[SevenNet-0 (machine-learned potential)] heideite (Ti2FeS4), (001) slab, 10.5 Å thick layer: surface energy = 0.40 J/m2
[GGA-PBEsol] Si5C (P-6m2), neutral Si vacancy (site 4 of 5), 36-atom cell, Si-rich: formation energy = 1.40 eV
[GGA-PBE] triclinic Sn2Ge3Si3 (P1), Ge_{Si} (q = 0) (next to 3 Ge and 1 Sn), 32-atom cell, chemical potentials of the pure elements (remark: doubtful: it includes the strain energy of another functional's geometry): formation energy = -0.06 eV
[GGA-PBE] rhombohedral Zr2CO (10-10) (R-3m), 3.8 Å thick layer: density of states within about 0.2 eV of the Fermi level = 0.587 states/eV per atom
[GGA-PBEsol] WC-type VN (P-6m2): mean Fermi velocity = 2.446 10⁵ m/s
[r²SCAN] rhombohedral Pt3Te4S2 (R3) (remark: doubtful: it includes the strain energy of another functional's geometry): formation energy = -0.38 eV/atom
[GGA-PBE] tetragonal TiHfO4 (I-4m2) (remark: doubtful: it includes the strain energy of another functional's geometry): formation energy = -3.21 eV/atom; vs expt.: TiHfO4 (orthorhombic alpha-PbO2 type, disordered, Pbcn): formation enthalpy = -2034 kJ/mol (powder, 298 K, oxide-melt solution calorimetry with tabulated oxide enthalpies)
[PBE+D3(BJ)] trigonal HfSTe (P3m1), atomically thin sheet, 1 ML: cleavage energy = 0.43 J/m2
[GGA-PBE] cubic PbSnSr6O2 (Fm-3m): highest zone-centre vibration of the computed cell = 304.2 cm⁻¹, energy of mixing from Sr3PbO and Sr3SnO in the Pm-3m structure = 0.359 meV/atom
[LDA] monoclinic SnGe2O6 (001) (C2/c), 7.9 Å thick layer: calculated band gap = 1.00 eV
[GGA-PBE] monoclinic Si3C2Ge (Pm), Sn_{Ge} (site 1 of 2), substitution level 1/4 (remark: doubtful): substitution energy = 1.48 eV
[GGA-PBE] CoNiSi4 (P4/mmm), neutral Co-on-Ni antisite, 24-atom cell, from the pure elements (remark: doubtful: it includes the strain energy of another functional's geometry): formation energy = -0.24 eV
[GGA-PBEsol] trigonal MoVN2 (P-3m1), neutral antisite vanadium on the Mo sublattice, 36-atom cell, chemical potentials of the pure elements (remark: doubtful: it includes the strain energy of another functional's geometry): formation energy = -1.06 eV
[PET-OMAD-S (machine-learned potential)] tetragonal In3PSb2 (100) (I-4m2), 6.8 Å thick layer: surface energy = 0.49 J/m2
[rVV10] hexagonal GeSiC2 (P-6m2), v_{C} (q = 0) (next to 3 Si), 36-atom cell, chemical potentials of the pure elements (remark: doubtful): formation energy = 3.90 eV
[PET-OMAD-S (machine-learned potential)] orthorhombic NbTi4N5 (001) (Immm), 15.0 Å thick layer: surface energy = 2.90 J/m2
[rSCAN] rhombohedral In5AsSb4 (R3m) (remark: doubtful: it includes the strain energy of another functional's geometry): formation energy = -0.25 eV/atom
[LDA] Bi2SSe2 (R-3m), sheet, 1 layer: ionization energy = 6.17 eV
[PET-OMAD-S (machine-learned potential)] 1T-RhTe2 (P-3m1): volume = 23.3 Å³/atom; vs expt.: RhTe2 (Pa-3): volume = 22.27 Å³/atom (diffraction)
[GGA-PBE] tetragonal AlLaCaO4 (I4mm): lattice constant a = 3.736 Å, lattice constant c = 12.37 Å
[r²SCAN] AlB2-type NbB2 (10-11), 4.2 Å thick layer: surface energy = 2.13 J/m2
[r2SCAN+rVV10] monoclinic Bi3SbSeTe5 (Cm): hole mass (harmonic mean over directions) = 0.145 m_e
[GGA-PBE] orthorhombic Ti3TaSi2Ge2 (Pmmm), v_{Ta} (q = 0), 32 atoms per supercell: mean outward shift of the defect site's first shell of neighbours = -0.030 Å, largest shift of a host atom = 0.142 Å
[rev-vdW-DF2] monoclinic NiPO3 (C2/m), atomically thin sheet, 1 ML (remark: not the ground state): largest spin moment on one atom = 1.547 μB
[EAM (force field)] orthorhombic Cu2NiCo (Pmmm) (remark: without LO-TO splitting): highest zone-center phonon frequency = 302 cm-1
[MACE-MPA-0 (machine-learned potential)] β-ZrSi (001) (Cmcm), 17.0 Å thick layer: surface energy = 1.89 J/m2
[GGA-PBEsol] tetragonal HfBaO2S (P4mm), v_{O} (q = 0), 30-atom cell, chemical potentials of the pure elements: formation energy = 6.60 eV
[GGA-PBEsol] hexagonal Ti2SiGe (010) (P-6m2), 7.0 Å thick layer: density of states within about 0.2 eV of the Fermi level = 1.075 states/eV per atom
[MACE-MPA-0 (machine-learned potential)] zinc-blende GaSb (F-43m), Pb_{Ga}, substitution level 1/16: substitution energy = 0.78 eV
[HSE06@PBE] AlGa2P2Sb, slab cut parallel to the (11-20) plane, thickness: approx. 8 Å, indexing: ordered cell: ionization energy = 5.35 eV
[r²SCAN] tetragonal WGeSi (110) (I4mm), 11.5 Å thick layer: density of states within about 0.2 eV of the Fermi level = 0.551 states/eV per atom
[HSE06@PBE] β-Si3N4 (0001) (P63/m), 4.4 Å thick layer: electron affinity = 4.06 eV; vs expt.: Si3N4 (amorphous): electron affinity = 2 eV